When Mo1 Pt1 Si3 Ti1 (space group Amm2) is calculated with DFT-LDA (remark: doubtful: it includes the strain energy of another functional's geometry), the enthalpy of formation is -0.49 eV/atom.

When C16H4Cl4N4 (space group P-1) (at 6 GPa) is calculated with rVV10 (remark: doubtful), the me* is 1.01 m_e.

We ran DFT-LDA on Co1 Nb1 Ni1 (space group Cmcm) and found that its DOS within ~0.2 eV of EF is 0.792 states/eV per atom.

When ordered WSe1.25Te0.75 (space group P3m1) is calculated with rev-vdW-DF2, the volume per atom is 22.3 A^3/atom.

We ran GGA-PBEsol on Cu3Ni3Sn2 (space group Pm) (-2.4% biaxial strain in the (010) plane) and found that its volume per atom is 12.7 A^3/atom.

We ran PET-MAD-S 1.6 (machine-learned potential) on Al2 As3 In4 Sb3 (space group P3m1) and found that its min. optical phonon freq. at Γ (imag. as negative) is 25.77 cm⁻¹.

When Ag7 Cu1 (space group P4/mmm) (-1% biaxial strain in the (110) plane) is calculated with GFN1-xTB (tight binding), the ΔE vs. the undeformed cell is 1.069 meV atom⁻¹ and the mean in-plane stress (negative in compression) is -0.954 GPa.

When cassiterite (SnO2) (-1.5% biaxial strain in the (100) plane) is calculated with HSE06 hybrid DFT, the volume per atom is 11.9 A^3/atom. As measured, unstrained SnO2 (P42/mnm) has a volume of 11.91 Å³/atom (diffraction).

When cubic BaZrO3 (space group Pm-3m) (-3% biaxial strain in the (110) plane, other dimensions held) is calculated with vdW-DF-C09, the me* is 0.44 m_e.

We ran MACE-MPA-0 (machine-learned potential) on Lu3 O1 (space group R-3c) and found that its Voigt–Reuss–Hill shear modulus is 36.28 GPa, its VRH-averaged elastic modulus E is 93.48 GPa, its elastic tensor component C11 is 110.5 GPa, its elastic tensor component C12 is 55.78 GPa, its elastic tensor component C13 is 42.69 GPa and its elastic tensor component C33 is 164.0 GPa.

We ran HSE06+D3(BJ) on C2H7N3S2 (space group P-1) and found that its me* is 1.75 m_e.

When Li2 Ra1 Se4 Ti1 (space group I-42m) is calculated with r2SCAN meta-GGA, the orientationally averaged effective hole mass (harmonic average) is 0.791 m_e.

When Co2 Ga2 Sc1 (space group I4/mmm) is calculated with PET-OMat-S (machine-learned potential), the elastic tensor component C44 is 29.62 GPa, the Poisson's ratio from the Hill-averaged bulk and shear moduli is 0.386, the isotropic aggregate VP is 4.885 km s⁻¹, the transverse acoustic velocity vT in polycrystalline form is 2.106 km s⁻¹ and the Debye temperature (elastic) is 285.6 K.

We ran EAM (force field) on Al1 Co1 Pt1 Ti1 (space group F-43m) (remark: without LO-TO splitting) and found that its highest Γ-point phonon frequency is 241 cm⁻¹.

We ran PBEsol+D3(BJ) on ordered In0.25Al0.75S (space group P63mc) (+2% biaxial strain in the (0001) plane) and found that its calculated electronic band gap is 1.26 eV.

We ran TASK on Na2MnSnSe4 (space group I-4) and found that its largest local magnetic moment (spin contribution) is 4.465 Bohr magnetons and its median of the optical transition energies is 6.506 eV.

When Al5 Cu3 Ni1 Pt1 (space group P4mm) is calculated with GGA-PBEsol, the volume per atom is 12.9 A^3/atom.

When K1 Li1 Mo1 O4 (space group I-4) is calculated with HSE06 hybrid DFT, the density is 2.545 g cm⁻³, the mean nearest-neighbor separation is 1.936 Å, the a-axis lattice constant is 5.672 Å, the unit-cell edge length c is 8.354 Å and the mean bond length between the Mo site and its 4 nearest neighbours is 1.758 Å.

When Al4 Cu2 W3 (space group C2/m) is calculated with GAM, the calculated electronic band gap is 0.00 eV.

When In8As3Sb5 (space group C222) (-1.6% uniaxial strain along [100]) is calculated with GGA-PBEsol, the DOS within ~0.4 eV of EF is 0.427 states/eV per atom and the axial stress under uniaxial loading (tensile positive) is -0.950 GPa.

We ran TASK on Mn4 Ti5 W1 (space group P4/mmm) (at 12 GPa) and found that its calculated electronic band gap is 0.00 eV.

We ran GGA-PBEsol on Sc2AsSb (space group R-3m) (P2/m order with 50% unlike pairs) and found that its calculated electronic band gap is 0.00 eV.

When Al4 C4 Si1 (space group P63mc) is calculated with HSE06 hybrid DFT, the calculated electronic band gap is 1.97 eV. Experimentally, Al4 C4 Si1 (P63mc) has a band gap of 2.5 eV (hexagonal wurtzite-type Al4 C4 Si1, phase modulated spectroscopic ellipsometry).

We ran GGA-PBEsol on ordered LiTaSe1.5S0.5 (space group P3m1) (remark: without LO-TO splitting) and found that its highest Γ-point phonon frequency is 427 cm⁻¹.

We ran GGA-PBEsol on As2 K2 Si1 (space group Ibam) and found that its me* is 0.79 m_e.

When CoCuP (space group F-43m) (on the lattice of CoCuAs) is calculated with PET-OMat-S (machine-learned potential), the K0 is 67 GPa.

We ran rev-vdW-DF2 on MoPt2Te6 (space group C2/m) and found that its DOS within ~0.2 eV of EF is 0.591 states/eV per atom, its spin polarisation of the electronic states near the Fermi level is -3.38 % and its largest local magnetic moment (spin contribution) is 0.882 Bohr magnetons.

We ran r2SCAN+D3(BJ) on Al3 S1 Se2 (space group P3m1) and found that its density is 3.159 g cm⁻³, its mean nearest-neighbor separation is 2.396 Å, its a-axis lattice constant is 3.678 Å, its unit-cell edge length c is 24.32 Å and its mean bond length between the Al site and its 4 nearest neighbours is 2.440 Å.

When Co4 Sc5 Si1 (space group P4/mmm) is calculated with HSE06 hybrid DFT, the volume per atom is 16.8 A^3/atom.

We ran r2SCAN meta-GGA on Cs2 Pb1 Se6 Sn1 (space group P1) (-2% biaxial strain in the (001) plane) and found that its me* is 0.61 m_e.

We ran GGA-PBEsol on S3 Sn1 Zn1 (space group R-3) and found that its density is 4.383 g cm⁻³, its mean nearest-neighbor separation is 2.320 Å, its a-axis lattice constant is 6.346 Å, its unit-cell edge length c is 18.27 Å and its mean bond length between the S site and its 4 nearest neighbours is 2.718 Å.

When Mn1 Rh1 Te1 (space group F-43m) is calculated with SOGGA, the elastic tensor component C12 is 120.1 GPa, the elastic tensor component C44 is 35.50 GPa, the largest local magnetic moment (spin contribution) is 3.716 Bohr magnetons, the Poisson's ratio from the Hill-averaged bulk and shear moduli is 0.399, the isotropic aggregate VP is 4.487 km s⁻¹ and the transverse acoustic velocity vT in polycrystalline form is 1.841 km s⁻¹.